Computed values

triclinic ordered Hf0.75Ti0.25Se2 [P1] by B1WC (remark: doubtful: it includes the strain energy of another functional's geometry) => energy of mixing from HfSe2 and TiSe2 in the P21/c structure 10.07 meV/atom
h-boron nitride [P63/mmc] by GW (G0W0@HSE06) => calculated smallest direct gap 6.953 eV; vs measured: BN (hexagonal (layered), P63/mmc): smallest direct gap 6.42 eV (film, 300 K, photocurrent excitation spectroscopy)
GaVO4 [C2/m] by DFT-r2SCAN => highest zone-centre vibration of the computed cell 964.3 cm⁻¹
orthorhombic PbAl2SnO6 [Amm2] by DFT-r2SCAN => mean electron effective mass 0.60 m_e
AlCo3Ge2 [P6/mmm] by DFT-r2SCAN => volume 13.5 Å³/atom
trigonal In2Al2NAs3 [P3m1] by DFT-PBEsol => lowest optical phonon at the zone centre (negative if imaginary) 40.20 cm⁻¹
cubic TiOs2Sn [Fm-3m] by DFT-r2SCAN (remark: doubtful: the gap is so narrow that the bands may be crossed or inverted) => calculated band gap 0.07 eV
monoclinic WPt2Ni2 [C2/m] by SevenNet-0 (machine-learned potential) (remark: doubtful: it relaxed to a cell whose proportions differ from the given one's by over 8%) => formation energy -0.30 eV/atom
monoclinic Li2Mg2TlGaO6 [C2], +1.5% biaxial strain in the (001) plane by DFT-PBEsol (remark: without LO-TO splitting) => highest zone-center phonon frequency 558 cm-1
orthorhombic Y2PtAg [Amm2] by DFT-HSE06 (remark: without LO-TO splitting) => highest zone-center phonon frequency 181 cm-1
tetragonal BaV2P2 [I4/mmm] by PBEsol+DMFT => calculated band gap 0.00 eV
rhombohedral B2Ga2Al3P7 [R3m] by DFT-r2SCAN (remark: without LO-TO splitting) => highest zone-center phonon frequency 715 cm-1
trigonal Sc3InGa2N6 [P3m1], on the lattice of Sc3InAl2N6 by DFT-r2SCAN => mean distance to the nearest neighbour 2.179 Å, mean distance from the Ga site to its 6 nearest neighbours 2.142 Å
Ni3Sn [P63/mmc], +1.6% biaxial strain in the (10-10) plane by DFT (LDA) => calculated band gap 0.00 eV; vs measured: unstrained Ni3Sn (P63/mmc): band gap 0 eV (a metal, no gap)
tetragonal MgZr2Cu [P4mm] by PET-MAD-S 1.6 (machine-learned potential) (remark: without LO-TO splitting) => highest zone-center phonon frequency 231 cm-1
Mg2Ge [P4/nmm] by DFT-PBEsol => density of states within about 0.2 eV of the Fermi level 0.286 states/eV per atom, shear modulus (Hill average) 30.39 GPa, Young's modulus (Hill average) 76.49 GPa, energy relative to the Fm-3m structure 73.97 meV/atom, Poisson's ratio (Hill average) 0.259, longitudinal speed of sound in a polycrystal 5.302 km/s; vs measured: Mg2Ge (Fm-3m): shear modulus 46.9 GPa (single crystal, isotropic average of measured single-crystal elastic constants)
tetragonal LiAgAl2Se4 [I-4] by PET-MAD-S 1.6 (machine-learned potential) => shear modulus (Hill average) 19.57 GPa, Young's modulus (Hill average) 51.37 GPa, elastic constant C11 63.63 GPa, elastic constant C12 34.09 GPa, elastic constant C13 38.82 GPa, elastic constant C33 60.04 GPa
rhombohedral Zr3S2Se4 [R3], +2% uniaxial strain along [0001] by r2SCAN+rVV10 => calculated smallest direct gap 1.389 eV
tetragonal Cs2SnCl3I [I4mm] by HISS+SOC => calculated smallest direct gap 2.158 eV
monoclinic Hf3Zn2CdGa6 [C2/m] by N12 => volume 16.5 Å³/atom
trigonal ordered In0.25Al0.75Sb0.5P0.5 [P3m1], +1.5% uniaxial strain along [1-100] by DFT-PBEsol => lowest optical phonon at the zone centre (negative if imaginary) 38.10 cm⁻¹
Sr3Ti2ZrO9 [P-3m1] by MACE-MPA-0 (machine-learned potential) => volume 13.1 Å³/atom
orthorhombic IrAg5 [Cmmm] by vdW-DF-cx => volume 16.4 Å³/atom
orthorhombic ordered HgSe0.5Te0.5 [Pmc21] by DFT-r2SCAN => formation energy -0.21 eV/atom
cubic ordered Na0.5Li1.5O [Pn-3m] by DFT-PBEsol => mean electron effective mass 0.54 m_e
rhombohedral ordered Cd0.5Zn0.5Al2O4 [R3m] by DFT-PBEsol => mean electron effective mass 0.32 m_e
bismuth-IV [Cmce] by GAM => density of states within about 0.4 eV of the Fermi level 0.616 states/eV per atom
Rb2Ag2SeTe [P-6m2], -1% biaxial strain in the (10-10) plane by DFT-r2SCAN => energy relative to the unstrained cell 1.005 meV/atom, mean in-plane stress, positive in tension -0.509 GPa
cubic La3AlO [Pm-3m] by mBEEF => density of states within about 0.2 eV of the Fermi level 0.605 states/eV per atom
trigonal ZrMo2SiC4 [P3m1] by LAK => density of states within about 0.2 eV of the Fermi level 0.313 states/eV per atom
monoclinic SrNb2Se6 [C2/m] by DFT-PBEsol => transverse speed of sound in a polycrystal 1.506 km/s, elastic Debye temperature 165.1 K
Sc3GaAl2N6 [P3m1], on the lattice of In3GaAl2N6 by DFT-HSE06 => calculated smallest direct gap 3.998 eV